Q: What does HSE06 give for CuAl2-type AgIn₂ (under biaxial strain of -3% in the (001) plane)?
A: The atomic volume is 22 Å^3/atom.
Measurements on unstrained AgIn2 (I4/mcm) find a volume of 22.17 Å³/atom (diffraction).

Task: estimate the TM result for orthorhombic Fe₉ZnCd₂ (space group Cmmm, no. 65) (remark: doubtful: it includes the strain energy of another functional's geometry).
Answer: energy of mixing ΔE_mix (reference states: Fe₃Zn and Fe₃Cd, both in space group P4/mmm) 155.4 meV per atom

Task: estimate the HISS result for hexagonal FeCo₅ (space group P6̄2m, no. 189) (remark: doubtful: the cell isn't fully relaxed).
Answer: DOS near EF (about ±0.4 eV) 0.198 states/eV per atom, spin polarization P close to the Fermi level 11.07 %, maximum atom-resolved spin moment 3.340 μ_B and alloy formation energy referenced to the P63/mmc phases of cobalt and iron -556.7 meV per atom

Q: What does r2SCAN give for monoclinic Ag₂CdSiSeTe₃ (space group Cm, no. 8) (-3.6% biaxial strain in (100), no Poisson relaxation)?
A: The strain energy is 24.88 meV per atom and the mean in-plane stress (negative in compression) is -3.744 GPa.

Q: What does HSE06 give for hexagonal CaAuAs (space group P6̄m2, no. 187)?
A: The atomic volume is 23 Å^3/atom.

Q: What does MACE-MPA-0 (machine-learned potential) give for monoclinic Ag₂ZnSiS₄ (space group Pc, no. 7) (under biaxial strain of -1.5% in the (010) plane)?
A: The strain energy is 2.547 meV per atom and the mean in-plane stress (negative in compression) is -1.248 GPa.

Q: What does LDA give for orthorhombic Au₂In₂B (space group Immm, no. 71) (lattice parameters set to Ir₂In₂B values)?
A: The DOS near EF (about ±0.2 eV) is 0.366 states/eV per atom.

Q: What does HSE06 give for orthorhombic MgSn₂S₂Se (space group Immm, no. 71) (lattice parameters set to MgPb₂S₂Se values)?
A: The theoretical bandgap is 0.6 eV.

Task: estimate the BLYP result for tetragonal CaPtZn₂ (space group P4/mmm, no. 123) (remark: without LO-TO splitting).
Answer: maximum zone-center phonon frequency (no LO-TO splitting) 210 cm^-1

Task: estimate the PBEsol result for SrCa3S4 (space group P4/mmm) (-0.75% uniaxial strain along [110]) (remark: without LO-TO splitting).
Answer: maximum zone-center phonon frequency (no LO-TO splitting) 284 cm^-1

Task: estimate the PET-OMat-S (machine-learned potential) result for Si3Ge (space group Fm-3m).
Answer: formation energy from the elements 0.5 eV atom⁻¹

Task: estimate the HSE06 result for trigonal ordered VS₁.₅Te₀.₅ (space group P3m1, no. 156).
Answer: DOS near EF (about ±0.2 eV) 0.181 states/eV per atom, spin polarization P close to the Fermi level 54.55 % and maximum atom-resolved spin moment 1.635 μ_B

Q: What does SevenNet-l3i5 (machine-learned potential) give for tetragonal AgTl₄AlSe₈ (space group P4̄2m, no. 111)?
A: The lowest optical-branch frequency at the BZ center (negative for an imaginary mode) is 26.26 cm^-1.

Task: estimate the SevenNet-0 (machine-learned potential) result for CsRb3K2As2 (space group P3m1).
Answer: atomic volume 43 Å^3/atom

Q: What does PBEsol give for hexagonal WZrC₂ (space group P6̄, no. 174)?
A: The B0 is 265 GPa.

Task: estimate the PET-OMat-S (machine-learned potential) result for InGaN2 (space group P-4m2) (+1% biaxial strain in the (100) plane).
Answer: atomic volume 14 Å^3/atom

Task: estimate the HSE06 result for trigonal SrIrO₆I (space group P312, no. 149).
Answer: lowest optical-branch frequency at the BZ center (negative for an imaginary mode) 123.0 cm^-1

Q: What does PBEsol give for tetragonal ordered Cd₁.₅Zn₀.₅Au (space group P4/mmm, no. 123) (remark: without LO-TO splitting)?
A: The maximum zone-center phonon frequency (no LO-TO splitting) is 151 cm^-1.

Q: What does PBEsol give for monoclinic ordered Sr₀.₅Ca₀.₅Al₂O₄ (space group Pm, no. 6)?
A: The εs is 11.

Task: estimate the HSE06 result for hexagonal V₄AuC₂S (space group P6̄m2, no. 187).
Answer: DOS near EF (about ±0.2 eV) 0.494 states/eV per atom

Task: estimate the r2SCAN result for BaSrPdO2Se (space group I4/mmm).
Answer: atomic volume 20 Å^3/atom

Q: What does PBEsol give for monoclinic ScAgSSe (space group Cm, no. 8)?
A: The formation energy from the elements is -1.2 eV atom⁻¹.

Task: estimate the LDA result for tetragonal TiMnPt₂ (space group I4/mmm, no. 139).
Answer: magnetic moment per atom 0.8 μB/atom

Task: estimate the HSE06 result for orthorhombic Sb₂SiO₅ (space group Cmc2₁, no. 36) (remark: doubtful: it relaxed to a cell whose proportions differ from the given one's by over 8%).
Answer: average electron effective mass 0.50 m_0

Q: What does PBEsol give for ferroelectric LiNbO₃ (space group R3c, no. 161) (under biaxial strain of -1% in the (0001) plane)?
A: The atomic volume is 10 Å^3/atom.
Experiment gives unstrained LiNbO3 (R3c) a volume of 10.62 Å³/atom (293 K, diffraction).

Q: What does PET-MAD-S 1.6 (machine-learned potential) give for tetragonal ordered PtAl₀.₅Ga₀.₅Ge (space group P4̄m2, no. 115)?
A: The atomic volume is 17 Å^3/atom.

Q: What does GW (G₀W₀@r2SCAN) give for monoclinic SnCdHgZnS₄ (space group Pm, no. 6)?
A: The theoretical bandgap is 2.5 eV.

Q: What does vdW-DF-cx give for monoclinic CaSb₂ (space group P2₁/m, no. 11)?
A: The DOS near EF (about ±0.4 eV) is 0.336 states/eV per atom.

Task: estimate the r2SCAN result for Al3PAsSb (space group P3m1).
Answer: atomic volume 24 Å^3/atom

Q: What does HSE06+D3(BJ) give for monoclinic ordered SbSeI₀.₅Cl₀.₅ (space group C2/m, no. 12)?
A: The atomic volume is 29 Å^3/atom.

Q: What does PBEsol give for Fe6Ni3SiGe2 (space group Imm2)?
A: The magnetic moment per atom is 1.2 μB/atom.

Q: What does r2SCAN+rVV10 give for rhombohedral ordered Mg₀.₂Cd₀.₂Zn₀.₆S (space group R3m, no. 160)?
A: The atomic volume is 21 Å^3/atom.